When Sn5S2Se3 (R-3m) is calculated with DFT (r2SCAN), the volume is 26 Å^3/atom.
When trigonal scandium yttrium aluminum nitride ScYAlN3 (P3m1) is calculated with optB88-vdW, the elastic modulus C13 is 87.67 GPa, the elastic modulus C33 is 414.7 GPa and the elastic modulus C44 is 120.5 GPa.
When H2CdO2 (P-3m1) (-1% uniaxial strain along [0001]) is calculated with r2SCAN+D3(BJ)-ATM, the elastic strain energy is 0.156 meV/atom and the longitudinal stress in uniaxial tension (+) or compression (−) is -0.521 GPa.
We ran DFT-PBE on cubic Ge3As4 (P-43m) and found that its polycrystalline Poisson's ratio ν (Hill average) is 0.253, its isotropic aggregate VP is 4.089 km/s, its transverse sound velocity vt of the polycrystalline aggregate is 2.350 km/s and its θD^el is 269.2 K.
When Nb3W3C5 (Cm) is calculated with DFT-PBE, the formation energy from the elements is -0.3 eV/atom.
We ran DFT (LDA) on tetragonal intermetallic Pt3Fe (P4/mmm) and found that its magnetization M is 0.0 Bohr magnetons per atom. In the lab, Pt3Fe (disordered, Fm-3m) shows a saturation moment per atom of 1 μB (disordered by plastic deformation, 24.9 at.% Fe).
We ran PBE0@PBE on rhombohedral GaAsP2Te6 (R3) and found that its theoretical VBM–CBM gap is 1.2 eV.
When orthorhombic manganese titanium oxide MnTi2O5 (Cmcm) is calculated with PBE+U, the max. atomic spin moment ms is 4.570 μ_B.
We ran WC on cubic RbPbBr3 (under 6 GPa) and found that its hole conductivity effective mass (directional harmonic mean) is 0.062 m0.
We ran DFT (LDA) on tetragonal ZnAl2SiO6 (I4/m) and found that its electron effective mass is 0.34 m0.
When rhombohedral barium lanthanum tantalum oxide Ba2LaTaO6 (R-3) (+1.5% (0001) biaxial strain) is calculated with PW91 (remark: doubtful), the hole conductivity effective mass (directional harmonic mean) is 2.433 m0.
We ran PBE+D3(BJ) on ceria (CeO2) (Fm-3m) (under uniaxial strain of +2% in the [110] direction, other dimensions fixed) and found that its lowest optical phonon frequency at Γ (imaginary shown as negative) is 276.0 cm-1.
We ran PBE+D3(BJ) on HfSSe (C2/m) (+2.4% shear strain between [010] and [100]) and found that its mean nearest-neighbour distance is 2.582 angstrom, its minimum first-shell coordination distance d_min of Hf is 2.543 angstrom and its d_max from Hf to its first coordination shell is 2.666 angstrom.
When ZB GaAs (-3% biaxial strain parallel to (001), zero out-of-plane strain) is calculated with bond-order (force field), the elastic strain energy is 23.19 meV/atom and the half-trace of the in-plane stress tensor (compression negative) is -5.777 GPa.
When monoclinic intermetallic NiCu2Al (P2/m) (+1.2% (010) biaxial strain) is calculated with DFT (LDA), the volume is 11 Å^3/atom.
We ran DFT-PBE on NiAs2 (C2/c) and found that its volume is 18 Å^3/atom. In the lab, NiAs2 (Pnnm) shows a volume of 16.29 Å³/atom (diffraction).
When tetragonal gallium aluminum arsenide Ga5AlAs6 (P-4m2) (under 6 GPa) is calculated with DFT (r2SCAN) (remark: doubtful), the electron effective mass is 0.30 m0.
When zinc-blende Si0.5Ge0.5 (under 1 GPa) is calculated with AM05, the theoretical smallest direct gap is 2.038 eV.
When a nanosheet of niobium rhenium sulfide NbReS4 (under an in-plane biaxial strain of +4.8%) is calculated with DFT-PBE, the electron affinity χ is 5.2 eV.
We ran DFT-PBEsol on cubic zirconium indium nitride Zr3InN4 (Pm-3m) and found that its theoretical VBM–CBM gap is 0.0 eV.
When orthorhombic cesium indium chloride CsInCl2 (Cmcm) (sheared by +4.5% between the [100] and [001] axes) is calculated with PET-MAD-S 1.6 (machine-learned potential), the elastic strain energy is 0.590 meV/atom and the tangential stress is 0.107 GPa.
We ran DFT-PBEsol on BaPbNb2O6 (P4/mmm) and found that its average DOS within approximately ±0.2 eV of the Fermi level is 0.294 states/eV per atom.
When a nanosheet of tin cadmium oxide SnCdO2 is calculated with DFT (r2SCAN), the average in-plane Young's modulus Y2D is 20.99 N/m.
When WC-type NbN (P-6m2) (-1.2% biaxial strain in the (10-10) plane) is calculated with PET-OMat-S (machine-learned potential), the volume is 11 Å^3/atom. In the lab, unstrained NbN (P-6m2) shows a volume of 10.44 Å³/atom (diffraction).
We ran AM05 on rhombohedral MgSb2TiS6 (R3) and found that its electron effective mass is 1.22 m0.
We ran PET-MAD-S 1.6 (machine-learned potential) on cubic KLaTiNbO6 (F-43m) (uniaxial [111] strain of -0.8%) and found that its volume is 12 Å^3/atom.
When tetragonal ordered Hg0.2Zn0.8Te (I-4) is calculated with vdW-DF-cx (remark: doubtful: it includes the strain energy of another functional's geometry), the formation energy from the elements is -0.3 eV/atom.
We ran DFT-PBEsol on Ge5SiN8 (F-43m) (-3% biaxial strain in the (001) plane, other dimensions held) and found that its electron effective mass is 0.35 m0.
When monoclinic Sb2AsPO10 (C2) (uniaxial [001] strain of +1.5%) is calculated with HSE06@PBE, the theoretical VBM–CBM gap is 3.7 eV.
When BiTe (P-3m1) (+1.6% biaxial strain in the (0001) plane) is calculated with PET-MAD-S 1.6+D3(BJ) (machine-learned potential), the volume is 35 Å^3/atom. When unstrained BiTe (P-3m1) is measured, the volume is 33.89 Å³/atom (diffraction).
When orthorhombic intermetallic MnPdPtNi (Pmmm) is calculated with DFT-PBEsol, the average DOS within approximately ±0.2 eV of the Fermi level is 0.943 states/eV per atom, the spin polarization near the Fermi level is -2.48 % and the max. atomic spin moment ms is 3.600 μ_B.
When monoclinic intermetallic Ru2AlNi (P2/m) (under 5 GPa) is calculated with DFT-PBEsol, the lattice parameter a is 4.468 angstrom, the b-axis lattice constant is 2.689 angstrom, the lattice parameter c is 4.373 angstrom, the calculated density is 9.529 g/cm^3, the mean nearest-neighbour distance is 2.567 angstrom and the average distance from the Al site to its 12 nearest neighbors is 2.609 angstrom.